First-principles data

With HSE06+D3, we obtain for C<sub>6</sub>H<sub>6</sub>Se<sub>4</sub> (P2<sub>1</sub>) (at a pressure of 2 GPa) an atomic volume of 12.6 Å3/atom.
Calculations on Ti<sub>4</sub>AlN<sub>3</sub> (P6<sub>3</sub>/mmc) ((10-10) biaxial strain, ε = +3%) with r2SCAN+D3(BJ) yield an atomic volume of 11.6 Å3/atom. When unstrained Ti4AlN3 (P63/mmc) is measured, the volume is 11.33 Å³/atom (diffraction).
Calculations on AuCu<sub>2</sub>GaS<sub>4</sub> (I-42m) ((001) biaxial strain, ε = -1%) with DFT-PBEsol yield an atomic volume of 18.9 Å3/atom.
With DFT-r2SCAN, we obtain for Ti<sub>3</sub>NbAl<sub>8</sub> (Cm) (-1% [010] uniaxial strain) an atomic volume of 15.7 Å3/atom.